## InBiGe2P4 (I-4)
PET-OMat-S (machine-learned potential) results
E_form: 0.14 eV atom⁻¹

## ordered Mg0.2Zn0.8O (P3m1), (0001) biaxial strain, ε = -0.5%
DFT-PBEsol results
theoretical E_g^dir: 0.901 eV
measured: Mg0.2Zn0.8O (alloy, Fm-3m): smallest direct gap = 4.73 eV (film, abstract says band gap)

## IrCu7 (P4/mmm), -0.75% [110] uniaxial strain
SevenNet-l3i5 (machine-learned potential) results
E_strained − E_unstrained: 0.285 meV per atom
uniaxial tensile stress (negative in compression): -1.007 GPa

## Fe3Pt2Ni (P4/mmm)
DFT-r2SCAN results
remark: not the ground state
net magnetic moment μ: 1.81 μB per atom

## ScInAl2O6 (P-3m1)
MACE-MPA-0 (machine-learned potential) results
remark: without LO-TO splitting
highest optical phonon frequency at Γ: 738 1/cm

## ordered Cs0.5K0.5Cl (R-3m), (0001) biaxial strain, ε_∥ = +1%, ε_⊥ = 0
DFT-PBEsol results
average nearest-neighbor distance ⟨d_NN⟩: 3.255 Å
shortest center-to-vertex distance in the K coordination polyhedron: 3.198 Å
first-shell K bond distance (max.): 3.198 Å

## Hf2SnTiO8 (I-42m)
WC results
E_form: -2.97 eV atom⁻¹

## NbMoS3Se (P3m1)
PBE+D3(BJ) results
density of states N(E) averaged over approximately E_F ± 0.2 eV: 0.455 states/eV per atom

## Al4SbP3 (P-43m)
DFT-PBEsol results
bulk modulus: 76 GPa

## Zn5S3SeTe (Imm2)
DFT-r2SCAN results
E_form: -0.84 eV atom⁻¹

## Ba2NF (P-3m1)
DFT-PBE results
hole conductivity effective mass (directional harmonic mean): 2.342 m_0

## L11 NiCu
WC results
mean magnitude of the group velocity on the Fermi surface: 3.631 10⁵ m/s

## ordered Ge0.125Si0.875 (I-42m)
PET-MAD-S 1.6 (machine-learned potential) results
mean atomic volume: 20.5 Å³/atom

## CdZnSSe (P3m1), at 4 gigapascals
MACE-MPA-0+D3(BJ) (machine-learned potential) results
frequency of the lowest Γ-point optical mode (negative values denote imaginary frequencies): 39.60 1/cm

## FePtNi2 (Pmmm)
PET-OMat-S (machine-learned potential) results
mean atomic volume: 12.4 Å³/atom

## BaYAs (I4/mmm), (110) biaxial strain, ε_∥ = +2%, ε_⊥ = 0
AM05 results
density of states N(E) averaged over approximately E_F ± 0.2 eV: 1.018 states/eV per atom
E_strained − E_unstrained: 10.16 meV per atom
mean in-plane normal stress in the tension-positive convention: 2.731 GPa